CaPt5 (space group P6/mmm) | PBEsol | density ρ 15.76 g/cm^3 | mean nearest-neighbor separation 2.730 angstrom | lattice parameter along the a axis 5.314 angstrom | unit-cell edge length c 4.375 angstrom | first-shell ⟨d⟩ at the Pt site 2.667 angstrom; vs measured: a = 5.322, c = 4.368 Å
chalcopyrite-type ZnSnSb2 | PBEsol | density ρ 5.713 g/cm^3 | mean nearest-neighbor separation 2.676 angstrom | lattice parameter along the a axis 6.277 angstrom | unit-cell edge length c 12.62 angstrom | average of the 4 shortest interatomic distances from the Sb site 2.726 angstrom; vs measured: density 5.752 g/cm³ (chalcopyrite, X-ray), a = 6.284, c = 12.556 Å (295 K, powder XRD)
chalcopyrite CdSiAs2 (space group I-42d) | PBEsol | density ρ 5.067 g/cm^3 | mean nearest-neighbor separation 2.435 angstrom | lattice parameter along the a axis 5.886 angstrom | unit-cell edge length c 10.98 angstrom | average of the 4 shortest interatomic distances from the Si site 2.371 angstrom; vs measured: density 5.12 g/cm³ (chalcopyrite, 298 K, X-ray), a = 5.885, c = 10.881 Å (experimental value quoted from earlier work)
β-CoAl, +2% [001] uniaxial strain | PBEsol | density ρ 6.297 g/cm^3 | mean nearest-neighbor separation 2.451 angstrom | minimum first-shell distance around Co 2.451 angstrom | distance from Co to its farthest first-shell neighbor 2.451 angstrom | mean transverse strain ε_trans -0.612 %; vs measured: unstrained CoAl (cubic, Pm-3m): density 6.04 g/cm³ (theoretical density)
HfTaN2 (space group P-6m2) | PBEsol | density ρ 14.79 g/cm^3 | mean nearest-neighbor separation 2.207 angstrom | lattice parameter along the a axis 3.017 angstrom | unit-cell edge length c 5.520 angstrom | average of the 6 shortest interatomic distances from the Ta site 2.191 angstrom
body-centered cubic Rb | PBEsol | density ρ 1.647 g/cm^3 | mean nearest-neighbor separation 4.820 angstrom | lattice parameter along the a axis 5.565 angstrom | average of the 8 shortest interatomic distances from the Rb site 4.820 angstrom; vs measured: density 1532 kg/m³ (bcc, 293 K), a = 5.631 Å (bcc)
hexagonal Y2O2S (space group P-3m1) | PBEsol | density ρ 5.016 g/cm^3 | mean nearest-neighbor separation 2.367 angstrom | lattice parameter along the a axis 3.761 angstrom | unit-cell edge length c 6.535 angstrom | average of the 4 shortest interatomic distances from the Y site 2.253 angstrom; vs measured: density 4.89 g/cm³ (hexagonal), a = 3.784 Å (powder XRD)
rocksalt PbSe, -3% [001] uniaxial strain | PBEsol | density ρ 8.579 g/cm^3 | mean nearest-neighbor separation 2.960 angstrom | minimum first-shell distance around Pb 2.960 angstrom | distance from Pb to its farthest first-shell neighbor 3.059 angstrom | mean transverse strain ε_trans 0.227 %; vs measured: unstrained PbSe (Fm-3m): density 8.15 g/cm³ (300 K)
rocksalt CaS (space group Fm-3m), -1.5% (001) biaxial strain | PBEsol | density ρ 2.751 g/cm^3 | mean nearest-neighbor separation 2.774 angstrom | minimum first-shell distance around S 2.774 angstrom | distance from S to its farthest first-shell neighbor 2.830 angstrom | lattice strain perpendicular to the (001) planes 0.508 %; vs measured: unstrained CaS (oldhamite, Fm-3m): density 2.602 g/cm³ (X-ray)
KCuO2 (space group C2/m) | PBEsol | density ρ 3.837 g/cm^3 | mean nearest-neighbor separation 2.044 angstrom | lattice parameter along the a axis 7.462 angstrom | lattice parameter b 2.790 angstrom | unit-cell edge length c 6.629 angstrom | interaxial angle β in the conventional cell 122.4 degrees
TaSi3C4 (space group P3m1) | r²SCAN | density ρ 5.756 g/cm^3 | mean nearest-neighbor separation 1.919 angstrom | lattice parameter along the a axis 3.137 angstrom | unit-cell edge length c 10.61 angstrom | average of the 4 shortest interatomic distances from the Ta site 2.069 angstrom
antifluorite Na2S, -3% (110) biaxial strain | PBEsol | density ρ 1.969 g/cm^3 | mean nearest-neighbor separation 2.746 angstrom | minimum first-shell distance around S 2.746 angstrom | distance from S to its farthest first-shell neighbor 2.808 angstrom | lattice strain perpendicular to the (110) planes 2.044 %; vs measured: unstrained Na2S (Fm-3m): density 1.856 g/cm³ (293 K)
In2BAs3 (space group I-4m2) | PBEsol (remark: doubtful) | density ρ 5.693 g/cm^3
ordered Sr0.25Ca0.75S (space group Pm-3m) | PBEsol | density ρ 2.958 g/cm^3 | mean nearest-neighbor separation 2.868 angstrom | lattice parameter along the a axis 5.735 angstrom | mean bond length at the Ca site for 6-fold coordination 2.868 angstrom | mean bond length at the Sr site for 6-fold coordination 2.868 angstrom
BeAl2Rh3 (space group P-3m1) | PBEsol | density ρ 8.369 g/cm^3 | mean nearest-neighbor separation 2.489 angstrom | lattice parameter along the a axis 4.108 angstrom | unit-cell edge length c 5.047 angstrom | mean bond length at the Be site for 8-fold coordination 2.513 angstrom | mean bond length at the Al site for 8-fold coordination 2.521 angstrom
MoGe (space group P-6m2) | PBEsol | density ρ 9.016 g/cm^3 | mean nearest-neighbor separation 2.556 angstrom | lattice parameter along the a axis 3.168 angstrom | unit-cell edge length c 3.572 angstrom | average of the 6 shortest interatomic distances from the Ge site 2.556 angstrom
SrPb3F8 (space group Pm-3m) | PBEsol | density ρ 7.099 g/cm^3 | mean nearest-neighbor separation 2.519 angstrom | lattice parameter along the a axis 5.862 angstrom | mean bond length at the Pb site for 8-fold coordination 2.548 angstrom | mean bond length at the Sr site for 8-fold coordination 2.510 angstrom
Cs2Sb2Al2O7 (space group P-3m1) | PBEsol | density ρ 4.457 g/cm^3 | mean nearest-neighbor separation 2.000 angstrom | lattice parameter along the a axis 5.724 angstrom | unit-cell edge length c 8.867 angstrom | average of the 9 shortest interatomic distances from the Cs site 3.186 angstrom
PbSnSe2 (space group R-3m) | PBEsol | density ρ 7.343 g/cm^3 | mean nearest-neighbor separation 2.997 angstrom | lattice parameter along the a axis 4.259 angstrom | unit-cell edge length c 20.89 angstrom | average of the 6 shortest interatomic distances from the Se site 3.013 angstrom
Zr2P2S (space group P-3m1) | r²SCAN | density ρ 4.668 g/cm^3 | mean nearest-neighbor separation 2.622 angstrom | lattice parameter along the a axis 3.956 angstrom | unit-cell edge length c 7.258 angstrom | average of the 4 shortest interatomic distances from the P site 2.585 angstrom
Sr2ZnP2 (space group I4/mmm) | r²SCAN | density ρ 3.384 g/cm^3 | mean nearest-neighbor separation 2.530 angstrom | lattice parameter along the a axis 4.413 angstrom | unit-cell edge length c 15.25 angstrom | first-shell ⟨d⟩ at the P site 2.187 angstrom
rocksalt SrS | PBEsol | density ρ 3.740 g/cm^3 | mean nearest-neighbor separation 2.984 angstrom | lattice parameter along the a axis 5.968 angstrom | average of the 6 shortest interatomic distances from the Sr site 2.984 angstrom; vs measured: density 3.643 g/cm³, a = 6.008 Å (NaCl type)
NbP (space group P-6m2) | PBEsol | density ρ 6.609 g/cm^3 | mean nearest-neighbor separation 2.523 angstrom | lattice parameter along the a axis 3.290 angstrom | unit-cell edge length c 3.320 angstrom | average of the 6 shortest interatomic distances from the Nb site 2.523 angstrom; vs measured: NbP (β, I41md): density 6.54 g/cm³ (X-ray)
CaCd2 (space group P6/mmm) | PBEsol | density ρ 5.937 g/cm^3 | mean nearest-neighbor separation 3.005 angstrom | lattice parameter along the a axis 4.912 angstrom | unit-cell edge length c 3.546 angstrom | average of the 10 shortest interatomic distances from the Cd site 3.212 angstrom
ordered YAs0.75P0.25 (space group Pm-3m) | PBEsol | density ρ 5.441 g/cm^3 | mean nearest-neighbor separation 2.857 angstrom | lattice parameter along the a axis 5.714 angstrom | mean bond length at the As site for 6-fold coordination 2.857 angstrom | mean bond length at the P site for 6-fold coordination 2.857 angstrom
AlAg (space group P4/nmm) | PBEsol | density ρ 6.894 g/cm^3 | mean nearest-neighbor separation 2.784 angstrom | lattice parameter along the a axis 2.859 angstrom | unit-cell edge length c 7.949 angstrom | average of the 12 shortest interatomic distances from the Al site 2.825 angstrom
Sc2InN3 (space group I4/mmm) | r²SCAN | density ρ 5.738 g/cm^3 | mean nearest-neighbor separation 2.237 angstrom | lattice parameter along the a axis 3.222 angstrom | unit-cell edge length c 13.75 angstrom | average of the 6 shortest interatomic distances from the In site 2.303 angstrom
BGaP2 (space group P-4m2) | PBEsol | density ρ 3.828 g/cm^3 | mean nearest-neighbor separation 2.102 angstrom | lattice parameter along the a axis 3.470 angstrom | unit-cell edge length c 5.131 angstrom | average of the 4 shortest interatomic distances from the B site 2.040 angstrom
beta-CuPd | PBEsol | density ρ 10.87 g/cm^3 | mean nearest-neighbor separation 2.565 angstrom | lattice parameter along the a axis 2.961 angstrom | average of the 8 shortest interatomic distances from the Cu site 2.565 angstrom; vs measured: a = 2.988 Å
TiMo3 (space group P4/mmm) | PBEsol | density ρ 9.134 g/cm^3 | mean nearest-neighbor separation 2.701 angstrom | lattice parameter along the a axis 3.121 angstrom | unit-cell edge length c 6.267 angstrom | average of the 8 shortest interatomic distances from the Mo site 2.702 angstrom
W, -1% (001) biaxial strain | PBEsol | density ρ 19.71 g/cm^3 | mean nearest-neighbor separation 2.720 angstrom | minimum first-shell distance around W 2.720 angstrom | distance from W to its farthest first-shell neighbor 2.720 angstrom | lattice strain perpendicular to the (001) planes 0.815 %; vs measured: unstrained W (cubic, Im-3m): density 19.3 g/cm³
InGaAl2N4 (space group I-42m) | PBEsol | density ρ 5.182 g/cm^3 | mean nearest-neighbor separation 1.944 angstrom | lattice parameter along the a axis 4.568 angstrom | unit-cell edge length c 9.046 angstrom | average of the 4 shortest interatomic distances from the N site 1.976 angstrom